formula & space group & system & method & remark & volume per atom [Å3/atom] & experiment \\
\hline
C2H2N6O4 & P21/c, No. 14 & at 2 GPa & r²SCAN+D3(BJ) & - & 9.9 & C2H2N6O4 (P21/c) at ambient pressure: volume 11.47 Å³/atom (293 K, diffraction) \\
SnS & P63/mmc & at 1.5 GPa & DFT-r2SCAN & - & 24.0 & SnS (Pnma) at ambient pressure: volume 24.54 Å³/atom (diffraction) \\
MnNi7 & Fm-3m, No. 225 & at 4 GPa & DFT-HSE06 & - & 11.1 & - \\
Ti3ZnN2 & P63/mmc, No. 194 & - & PET-MAD-S 1.6 (machine-learned potential) & - & 11.7 & - \\
Ru3Pt2Ag & Cm, No. 8 & - & DFT-PBEsol & - & 14.4 & - \\
LiCu2SbSe4 & I-42m, No. 121 & - & MACE-MPA-0 (machine-learned potential) & - & 24.3 & - \\
Ba2SrWO6 & C2/m, No. 12 & +2.25% biaxial strain in the (010) plane & DFT-HSE06 & - & 16.2 & - \\
CSe2 & Pbcn & at 2 GPa & rVV10 & - & 24.7 & - \\
La2Ti2HfZrPt4 & C222, No. 21 & - & DFT-PBEsol & - & 21.5 & - \\
EuHg & Pm-3m, No. 221 & - & HSE12s & - & 31.6 & volume 29.21 Å³/atom (diffraction) \\
Zr4TiC2Se & P-6m2 & - & r²SCAN+rVV10 & - & 16.9 & - \\
Ge2TeSe6 & C2/m, No. 12 & +1.6% biaxial strain in the (010) plane & rev-vdW-DF2 & - & 25.1 & - \\
WNi2Si3 & R3m, No. 160 & - & DFT-PBEsol & - & 13.6 & - \\
CdRh2Se4 & C2/m, No. 12 & - & DFT-PBEsol & - & 20.9 & - \\
MnH2 & Fm-3m & - & PET-OMat-S (machine-learned potential) & - & 6.2 & - \\
MgCd3S3Se & Fmmm, No. 69 & - & DFT-r2SCAN & - & 20.4 & - \\
Co2AlSn2 & P-3m1, No. 164 & -1% biaxial strain in the (10-10) plane & DFT-HSE06 & - & 15.4 & - \\
C7H6N4Te3 & P-1 & - & HSE06+D3 & - & 15.1 & - \\
O & P42/mnm, No. 136 & - & r²SCAN+D3(BJ) & doubtful & 17.9 & - \\
TiZrTaSe6 & P3m1, No. 156 & - & rVV10 & - & 23.7 & - \\
Y4PdNi2Zn & R-3m, No. 166 & - & r²SCAN+rVV10 & - & 20.3 & - \\
TiZnCd2 & P4/mmm, No. 123 & - & WC & - & 17.5 & - \\
InSb & Pmna & +3% uniaxial strain along [001] & DFT-r2SCAN & - & 28.5 & unstrained InSb (F-43m): volume 33.98 Å³/atom (diffraction) \\
CaH2 & Fm-3m, No. 225 & -0.5% biaxial strain in the (001) plane & mBEEF & - & 13.9 & unstrained CaH2 (Pnma): volume 12.23 Å³/atom (293 K, diffraction) \\